When boron arsenide (P6_3mc, #186) is calculated with DFT-r2SCAN, the mean atomic volume is 14 Å3/atom. Measurements on BAs (F-43m) find a volume of 13.63 Å³/atom (diffraction).

We ran DFT-r2SCAN on Hf3Pt3CuInSn2 (Imm2) and found that its crystal density is 13.03 g/cm^3, its formation energy with respect to competing phases is 58 meV/atom, its crystal binding energy relative to isolated atoms is 5.75 eV atom⁻¹ and its total density of states (TDOS) at EF is 0.02 per eV per atom.

When ZnGaAl2SiN5 (P2_1, #4) is calculated with DFT-HSE06, the formation energy per atom is -1.1 eV atom⁻¹.

When ThNi3 (Immm, #71) is calculated with r2SCAN+rVV10, the crystal density is 11.13 g/cm^3, the formation energy with respect to competing phases is 47 meV/atom, the crystal binding energy relative to isolated atoms is 5.60 eV atom⁻¹ and the total density of states (TDOS) at EF is 0.88 per eV per atom.

We ran r2SCANh on Li11CuZr4Nb4Te8O48 (P1) and found that its computed energy band gap is 1.6 eV.

When germanium disulfide (I-42d, #122) is calculated with DFT-HSE06, the mean atomic volume is 85 Å3/atom. As measured, GeS2 (P21/c) has a volume of 25.78 Å³/atom (diffraction).

When SnOF2 (Pnma, #62) is calculated with an optimally tuned hybrid (PBE-based), the tuned short-range exact-exchange admixture is 28.1 % and the spread of the Wannier function used for tuning is 0.87 Å².

When Hf4Sn2N3 (R-3m) is calculated with DFT-r2SCAN, the crystal density is 10.89 g/cm^3, the formation energy with respect to competing phases is 143 meV/atom, the crystal binding energy relative to isolated atoms is 6.37 eV atom⁻¹ and the total density of states (TDOS) at EF is 0.29 per eV per atom.

We ran r2SCAN+U on beta-Cu3Fe4V6O24 and found that its computed energy band gap is 1.9 eV.

When In32Sb2Te15S31 (P1, #1) is calculated with HSEsol, the mean atomic volume is 31 Å3/atom.

We ran r2SCAN, against HSE06's band edges on Al-site Fe in Zn2AlPN4 (Pmn2_1, #31) and found that its donor level below the CBM is 3.89 eV, its acceptor ionization energy is 2.50 eV and its depth of the deepest Fe level is 1.72 eV.

When Hf2ON2 (P1, #1) is calculated with r2SCAN+rVV10, the K0 is 231 GPa.